{"compound": "Cd2TeSe", "space_group": "P-4m2", "method": "PBEsol", "density [g/cm³]": 5.750, "mean distance to the nearest neighbour [Å]": 2.695, "mean distance from Te to its 4 nearest neighbours [Å]": 2.788, "mean distance from Se to its 4 nearest neighbours [Å]": 2.664}
{"compound": "MoW2", "space_group": "Immm", "method": "r2SCAN", "density [g/cm³]": 15.80, "mean distance to the nearest neighbour [Å]": 2.641, "lattice constant a [Å]": 2.656, "lattice constant b [Å]": 4.614, "lattice constant c [Å]": 7.954, "mean distance from the W site to its 12 nearest neighbours [Å]": 2.866}
{"compound": "AlTiCN", "space_group": "R3m", "method": "r2SCAN", "density [g/cm³]": 4.439, "mean distance to the nearest neighbour [Å]": 2.067, "lattice constant a [Å]": 2.998, "lattice constant c [Å]": 14.54, "mean distance from the Ti site to its 6 nearest neighbours [Å]": 2.128}
{"compound": "YAgSn", "space_group": "P6_3mc", "method": "PBEsol", "density [g/cm³]": 7.617, "mean distance to the nearest neighbour [Å]": 2.858, "lattice constant a [Å]": 4.666, "lattice constant c [Å]": 7.296, "mean distance from the Ag site to its 7 nearest neighbours [Å]": 2.912, "experiment": "a = 4.683, c = 7.372 Å (polycrystal, X-ray diffraction)"}
{"compound": "CoRuAl2", "space_group": "P4/mmm", "system": "2 + 2 superlattice", "method": "PBEsol", "density [g/cm³]": 7.228, "mean distance to the nearest neighbour [Å]": 2.507, "lattice constant a [Å]": 2.908, "lattice constant c [Å]": 11.62, "mean distance from Ru to its 8 nearest neighbours [Å]": 2.550, "mean distance from Co to its 8 nearest neighbours [Å]": 2.487}
{"compound": "Li2BrCl", "space_group": "P4/mmm", "method": "PBEsol", "density [g/cm³]": 2.967, "mean distance to the nearest neighbour [Å]": 2.620, "mean distance from Cl to its 6 nearest neighbours [Å]": 2.625, "mean distance from Br to its 6 nearest neighbours [Å]": 2.625}
{"compound": "Heusler HfCu2Al", "space_group": "Fm-3m", "method": "PBEsol", "density [g/cm³]": 9.572, "mean distance to the nearest neighbour [Å]": 2.656, "lattice constant a [Å]": 6.134, "mean distance from the Cu site to its 8 nearest neighbours [Å]": 2.656, "experiment": "a = 6.172 Å (L2_1 (Heusler))"}
{"compound": "cubic cadmium(II) telluride", "space_group": "F-43m", "system": "+1.5% biaxial strain in the (001) plane", "method": "PBEsol", "density [g/cm³]": 5.833, "mean distance to the nearest neighbour [Å]": 2.811, "shortest distance from Cd to its first shell of neighbours [Å]": 2.811, "longest distance from Cd to its first shell of neighbours [Å]": 2.811, "strain normal to the (001) plane [%]": -2.047, "experiment": "unstrained CdTe (zincblende, F-43m): density = 5.87 g/cm³"}
{"compound": "Sc3GaN4", "space_group": "I4/mmm", "method": "PBEsol", "density [g/cm³]": 4.988, "mean distance to the nearest neighbour [Å]": 2.197, "lattice constant a [Å]": 4.440, "lattice constant c [Å]": 8.803, "mean distance from the Ga site to its 6 nearest neighbours [Å]": 2.208}
{"compound": "Mo2GeSi3", "space_group": "P4mm", "method": "PBEsol", "density [g/cm³]": 7.071, "mean distance to the nearest neighbour [Å]": 2.594, "lattice constant a [Å]": 3.216, "lattice constant c [Å]": 7.917, "mean distance from the Mo site to its 10 nearest neighbours [Å]": 2.627}
{"compound": "Cs2IBr", "space_group": "P4/mmm", "method": "PBEsol", "density [g/cm³]": 4.624, "mean distance to the nearest neighbour [Å]": 3.806, "mean distance from Br to its 8 nearest neighbours [Å]": 3.806, "mean distance from I to its 8 nearest neighbours [Å]": 3.806}
{"compound": "InVNAs", "space_group": "R3m", "method": "r2SCAN", "remark": "doubtful", "density [g/cm³]": 6.131, "mean distance to the nearest neighbour [Å]": 2.177, "lattice constant a [Å]": 3.037, "lattice constant c [Å]": 25.90, "mean distance from the V site to its 3 nearest neighbours [Å]": 1.882}
{"compound": "TaRu3", "space_group": "Pm-3m", "method": "PBEsol", "density [g/cm³]": 14.03, "mean distance to the nearest neighbour [Å]": 2.726, "lattice constant a [Å]": 3.855, "mean distance from the Ru site to its 12 nearest neighbours [Å]": 2.726}
{"compound": "ZrTiGe2", "space_group": "R-3m", "method": "PBEsol", "density [g/cm³]": 6.454, "mean distance to the nearest neighbour [Å]": 2.607, "lattice constant a [Å]": 3.777, "lattice constant c [Å]": 17.76, "mean distance from the Ti site to its 6 nearest neighbours [Å]": 2.576}
{"compound": "cubic cadmium(II) selenide", "space_group": "F-43m", "method": "PBEsol", "density [g/cm³]": 5.628, "mean distance to the nearest neighbour [Å]": 2.637, "lattice constant a [Å]": 6.090, "mean distance from the Cd site to its 4 nearest neighbours [Å]": 2.637, "experiment": "density = 5.674 g/cm³ (sphalerite), a = 6.05 Å (cubic, 300 K)"}
{"compound": "NbMo3N4", "space_group": "P-6m2", "method": "PBEsol", "density [g/cm³]": 9.056, "mean distance to the nearest neighbour [Å]": 2.159, "lattice constant a [Å]": 2.856, "lattice constant c [Å]": 11.34, "mean distance from the Nb site to its 6 nearest neighbours [Å]": 2.182}
{"compound": "beta′-ZnCu", "method": "PBEsol", "density [g/cm³]": 8.699, "mean distance to the nearest neighbour [Å]": 2.519, "lattice constant a [Å]": 2.909, "mean distance from the Zn site to its 8 nearest neighbours [Å]": 2.519, "experiment": "density = 8.32 g/cm³ (zhanghengite, calculated from X-ray cell), a = 2.94 Å (β-brass, CsCl type, 298 K)"}
{"compound": "HfNbCSi", "space_group": "P4/mmm", "method": "PBEsol", "density [g/cm³]": 8.871, "mean distance to the nearest neighbour [Å]": 2.422, "lattice constant a [Å]": 3.470, "lattice constant c [Å]": 4.844, "mean distance from the Nb site to its 6 nearest neighbours [Å]": 2.443}
{"compound": "cubic strontium difluoride", "space_group": "Fm-3m", "system": "-2.4% biaxial strain in the (001) plane", "method": "PBEsol", "density [g/cm³]": 4.480, "mean distance to the nearest neighbour [Å]": 2.474, "shortest distance from Sr to its first shell of neighbours [Å]": 2.474, "longest distance from Sr to its first shell of neighbours [Å]": 2.474, "strain normal to the (001) plane [%]": 1.903, "experiment": "unstrained SrF2 (fluorite, Fm-3m): density = 4.24 g/cm³"}
{"compound": "Ti2Li", "space_group": "I4/mmm", "method": "PBEsol", "density [g/cm³]": 3.200, "mean distance to the nearest neighbour [Å]": 2.731, "lattice constant a [Å]": 2.755, "lattice constant c [Å]": 14.04, "mean distance from the Li site to its 8 nearest neighbours [Å]": 2.986}
{"compound": "zincblende boron nitride", "system": "-1.5% uniaxial strain along [110]", "method": "PBEsol", "density [g/cm³]": 3.553, "mean distance to the nearest neighbour [Å]": 1.549, "shortest distance from B to its first shell of neighbours [Å]": 1.549, "longest distance from B to its first shell of neighbours [Å]": 1.563, "mean transverse strain [%]": 0.165, "experiment": "unstrained BN (cubic, F-43m): density = 3.48 g/cm³ (theoretical full density)"}
{"compound": "CsO3Br", "space_group": "R3m", "method": "r2SCAN", "density [g/cm³]": 4.316, "mean distance to the nearest neighbour [Å]": 1.982, "lattice constant a [Å]": 6.507, "lattice constant c [Å]": 8.208, "mean distance from the Cs site to its 9 nearest neighbours [Å]": 3.273, "experiment": "a = 6.506, c = 8.23 Å (hexagonal)"}
{"compound": "CsNaI2", "space_group": "P4/mmm", "method": "PBEsol", "density [g/cm³]": 3.613, "mean distance to the nearest neighbour [Å]": 3.608, "mean distance from Na to its 6 nearest neighbours [Å]": 3.611, "mean distance from Cs to its 6 nearest neighbours [Å]": 3.611}
{"compound": "ZrV2B6", "space_group": "R-3m", "method": "PBEsol", "density [g/cm³]": 5.566, "mean distance to the nearest neighbour [Å]": 1.945, "lattice constant a [Å]": 5.269, "lattice constant c [Å]": 9.604, "mean distance from Zr to its 12 nearest neighbours [Å]": 2.385, "mean distance from V to its 12 nearest neighbours [Å]": 2.372}
{"compound": "Mo3TiN4", "space_group": "Pm-3m", "method": "PBEsol", "density [g/cm³]": 8.352, "mean distance to the nearest neighbour [Å]": 2.135, "lattice constant a [Å]": 4.271, "mean distance from the Mo site to its 6 nearest neighbours [Å]": 2.135}
{"compound": "Hf4C3N", "space_group": "Pm-3m", "method": "PBEsol", "density [g/cm³]": 13.23, "mean distance to the nearest neighbour [Å]": 2.289, "lattice constant a [Å]": 4.577, "mean distance from C to its 6 nearest neighbours [Å]": 2.289, "mean distance from N to its 6 nearest neighbours [Å]": 2.289}
{"compound": "TaAl", "space_group": "Pm-3m", "method": "PBEsol", "density [g/cm³]": 10.58, "mean distance to the nearest neighbour [Å]": 2.768, "lattice constant a [Å]": 3.196, "mean distance from the Ta site to its 8 nearest neighbours [Å]": 2.768}
{"compound": "MgPb3S4", "space_group": "Pm-3m", "method": "r2SCAN", "density [g/cm³]": 6.457, "mean distance to the nearest neighbour [Å]": 2.920, "lattice constant a [Å]": 5.839, "mean distance from Pb to its 6 nearest neighbours [Å]": 2.920, "mean distance from Mg to its 6 nearest neighbours [Å]": 2.920}
{"compound": "K3IO", "space_group": "Pm-3m", "method": "r2SCAN", "density [g/cm³]": 2.901, "mean distance to the nearest neighbour [Å]": 2.870, "lattice constant a [Å]": 5.301, "mean distance from the I site to its 12 nearest neighbours [Å]": 3.748, "experiment": "a = 5.283 Å (diffraction structure determination)"}
{"compound": "TiWAlC", "space_group": "P6_3mc", "method": "PBEsol", "density [g/cm³]": 8.546, "mean distance to the nearest neighbour [Å]": 2.262, "lattice constant a [Å]": 2.994, "lattice constant c [Å]": 13.55, "mean distance from the Al site to its 12 nearest neighbours [Å]": 2.899}
{"compound": "HfAl2", "space_group": "P6/mmm", "method": "PBEsol", "density [g/cm³]": 7.450, "mean distance to the nearest neighbour [Å]": 2.691, "lattice constant a [Å]": 4.415, "lattice constant c [Å]": 3.069, "mean distance from the Al site to its 3 nearest neighbours [Å]": 2.549, "experiment": "HfAl2 (P63/mmc): density = 7.532 g/cm³ (X-ray)"}
{"compound": "stannic oxide", "space_group": "Cc", "method": "r2SCAN", "density [g/cm³]": 3.740, "mean distance to the nearest neighbour [Å]": 1.940, "lattice constant a [Å]": 5.668, "lattice constant b [Å]": 9.971, "lattice constant c [Å]": 9.475, "β of the conventional cell [°]": 90.88, "experiment": "SnO2 (tetragonal, P42/mnm): density = 7 g/cm³"}